Calculated properties

1. Rb5AgSe3 (rubidium silver selenide) [No. 189]: revPBE+D3(BJ) (remark: doubtful: it includes the strain energy of another functional's geometry) formation energy -0.79 eV per atom
2. Cd2InVO6 (cadmium indium vanadium oxide) [No. 12], -2% axial strain in the [001] direction: MACE-MPA-0 (machine-learned potential) volume 12.1 Å³ per atom
3. orthorhombic BaTiO3, (001) in-plane biaxial strain of -2%: PET-OMAD-S (machine-learned potential) volume 12.4 Å³ per atom; vs lab value: unstrained BaTiO3 (Amm2): volume = 12.85 Å³/atom (diffraction)
4. Sr2CdGaBi4 [I-4m2]: PET-OMAD-S (machine-learned potential) (remark: without LO-TO splitting) highest zone-center phonon 140 cm⁻¹
5. Fe [No. 229], (001) in-plane biaxial strain of +1.6%: PBE magnetic moment 2.11 μB per atom; vs lab value: unstrained Fe (bcc, Im-3m): saturation moment per atom = 2.2 μB
6. In5AlN6 (indium aluminum nitride) [No. 156], (0001) in-plane biaxial strain of +0.75%: GFN1-xTB (tight binding) volume 16.7 Å³ per atom
7. Mg2TiSn3O10 (magnesium titanium tin oxide) [No. 8], (001) in-plane biaxial strain of +2.25%: rigid-ion Morse (force field) energy relative to the unstrained cell 12.62 meV/atom, mean in-plane stress, positive in tension 6.818 GPa
8. Ti5Al2C3 (titanium aluminum carbide) [No. 166]: PBE volume 13.3 Å³ per atom
9. CsI [Fm-3m], +1.5% biaxial strain in the (001) plane: PBE+D3(BJ)+SOC (remark: without LO-TO splitting) highest zone-center phonon 69 cm⁻¹; vs lab value: unstrained CsI (Pm-3m): highest zone-centre phonon = 63.71 cm⁻¹ (measured phonon dispersion)
10. SnZr3Ge4 (tin zirconium germanide) [No. 156]: PET-MAD-S 1.6 (machine-learned potential) lowest optical phonon at the zone centre (negative if imaginary) -53.16 cm⁻¹
11. SrNi2As2 (strontium nickel arsenide) [No. 139]: PBEsol (remark: doubtful: it includes the strain energy of another functional's geometry) formation energy -0.68 eV per atom
12. CsMnCl3 (cesium manganese chloride) [No. 166], +1.5% axial strain in the [1-100] direction: PBE (remark: not the ground state) magnetic moment 1.00 μB per atom